{"formula": "Na2(OH)I", "sg": "C2/c", "xc": "GGA-PBE", "modulus of elasticity in shear [GPa]": 3.7, "elastic modulus [GPa]": 10}
{"formula": "YNiAlB", "sg": "Cmcm", "xc": "r²SCAN", "modulus of elasticity in shear [GPa]": 76, "elastic modulus [GPa]": 193}
{"formula": "CdBrCl", "sg": "P63mc", "xc": "r2SCAN+rVV10", "mass per unit volume [g/cm^3]": 4.72, "signed distance to the hull of all other phases (positive above) [meV/atom]": 6, "energy of cohesion [eV/atom]": 2.61}
{"formula": "monoclinic TcY2O5", "sg": "C2/m, No. 12", "xc": "r²SCAN", "mass per unit volume [g/cm^3]": 5.59, "signed distance to the hull of all other phases (positive above) [meV/atom]": -14, "energy of cohesion [eV/atom]": 6.70}
{"formula": "tetragonal CuPtNdGe2", "sg": "P4/nmm, No. 129", "xc": "GGA-PBE", "modulus of elasticity in shear [GPa]": 41, "elastic modulus [GPa]": 109}
{"formula": "cubic Pb2RuH6", "sg": "Fm-3m, No. 225", "xc": "r2SCANh", "computed band gap [eV]": 2.2}
{"formula": "CsRu(PO4)2", "sg": "C2/m", "xc": "r2SCANh", "maximum local magnetic moment [μ_B]": 1.54, "spontaneous magnetization [T]": 0.00, "energy advantage of parallel spin alignment over the best alternative arrangement [meV per magnetic atom]": -46}
{"formula": "monoclinic Fe2CuNaO4", "sg": "P21, No. 4", "xc": "r²SCAN", "computed band gap [eV]": 1.2}
{"formula": "cubic Li3Te", "sg": "Fm-3m, No. 225", "xc": "GGA-PBE", "computed band gap [eV]": 0.0}
{"formula": "LiCrTcO4", "sg": "C2221", "xc": "r2SCAN+U", "maximum local magnetic moment [μ_B]": 2.41, "spontaneous magnetization [T]": 0.00, "energy advantage of parallel spin alignment over the best alternative arrangement [meV per magnetic atom]": -118}
{"formula": "rhombohedral Bi3AgTe3S2", "sg": "R3m, No. 160", "xc": "GGA-PBE", "mass per unit volume [g/cm^3]": 6.96, "energy of cohesion [eV/atom]": 2.84, "DOS(E_F) [per eV per atom]": 0.03}
{"formula": "hexagonal BaZnGeO4 (barium zinc germanate)", "sg": "P63, No. 173", "xc": "HSE", "formation energy [eV/atom]": -2.1}
{"formula": "FePO4", "sg": "C2", "xc": "r2SCAN+U", "net magnetization [μB/atom]": 0.0}
{"formula": "tetragonal TaAcO4", "sg": "I41/a, No. 88", "xc": "an optimally tuned hybrid with spin-orbit coupling", "computed band gap [eV]": 7.3}
{"formula": "triclinic HgSe3S3", "sg": "P-1, No. 2", "xc": "r2SCAN+rVV10", "mass per unit volume [g/cm^3]": 4.67, "signed distance to the hull of all other phases (positive above) [meV/atom]": 108, "energy of cohesion [eV/atom]": 2.55}
{"formula": "NiAs-type barium oxide", "xc": "HSEsol", "volume per atom [Å3/atom]": 20}
{"formula": "FeCo3P4", "sg": "Pmc21", "xc": "r²SCAN", "net magnetization [μB/atom]": 0.0}
{"formula": "orthorhombic SnMn2Se4", "sg": "Cmmm, No. 65", "xc": "r²SCAN", "maximum local magnetic moment [μ_B]": 4.38, "spontaneous magnetization [T]": 0.00, "energy advantage of parallel spin alignment over the best alternative arrangement [meV per magnetic atom]": -68}
{"formula": "tetragonal Co2ThGe2", "sg": "I4/mmm, No. 139", "xc": "r²SCAN", "E_AFM − E_FM at the same geometry [meV per magnetic atom]": 8.4, "Δ(E_↑↓ − E_↑↑) per 1% increase in cell volume [meV per magnetic atom]": -0.44, "relative volume difference between parallel and antiparallel spin alignments (parallel minus antiparallel) [%]": -0.12, "ratio of magnetic moment magnitudes, parallel to antiparallel spin order": 1.06}
{"formula": "tetragonal Ag2EuSi2", "sg": "I4/mmm, No. 139", "xc": "r²SCAN", "volume per atom [Å3/atom]": 19, "measured": "volume = 19.48 Å³/atom (diffraction)"}
{"formula": "orthorhombic PdRh2Si", "sg": "Pnma, No. 62", "xc": "GGA-PBE", "volume per atom [Å3/atom]": 14}
{"formula": "monoclinic Na4SiSe3S", "sg": "P21, No. 4", "xc": "GGA-PBE", "formation energy [eV/atom]": -1.0}
{"formula": "WICl2", "sg": "Cmcm", "xc": "r2SCAN+U", "volume per atom [Å3/atom]": 33}
{"formula": "YOBr", "sg": "P4/nmm", "xc": "rev-vdW-DF2", "mass per unit volume [g/cm^3]": 4.99, "signed distance to the hull of all other phases (positive above) [meV/atom]": -96}
{"formula": "tetragonal ZnCuPd2", "sg": "I4/mmm, No. 139", "xc": "r2SCAN+rVV10", "volume per atom [Å3/atom]": 13}
{"formula": "rhombohedral SeBr (selenium monobromide)", "sg": "R-3, No. 148", "xc": "r2SCAN+D4", "mass per unit volume [g/cm^3]": 3.48, "signed distance to the hull of all other phases (positive above) [meV/atom]": 117}
{"formula": "tetragonal Co2YAs2", "sg": "I4/mmm, No. 139", "xc": "GGA-PBE", "maximum local magnetic moment [μ_B]": 0.75, "spontaneous magnetization [T]": 0.22, "magnitude of the spin polarisation P at the Fermi energy [%]": 1, "energy advantage of parallel spin alignment over the best alternative arrangement [meV per magnetic atom]": 3}
{"formula": "tetragonal TaMnO3F", "sg": "P41, No. 76", "case": "element: Mn", "xc": "PBEsol+U+V (U and V by linear response)", "band gap calculated with PBEsol+U+V [eV]": 3.96}
{"formula": "orthorhombic Zn2Fe6CN", "sg": "Amm2, No. 38", "xc": "r²SCAN", "mass per unit volume [g/cm^3]": 7.28, "signed distance to the hull of all other phases (positive above) [meV/atom]": 62, "energy of cohesion [eV/atom]": 4.33, "DOS(E_F) [per eV per atom]": 0.42}
{"formula": "tetragonal LaTaO4 (lanthanum tantalate)", "sg": "I41/amd, No. 141", "xc": "r²SCAN", "modulus of elasticity in shear [GPa]": 36, "elastic modulus [GPa]": 98}
{"formula": "Mg4NiRh", "sg": "I422", "xc": "r²SCAN", "computed band gap [eV]": 0.0}
{"formula": "Ni7Os6Be16", "sg": "Fm-3m", "case": "no spin", "xc": "r²SCAN", "formation energy [eV/atom]": -0.3}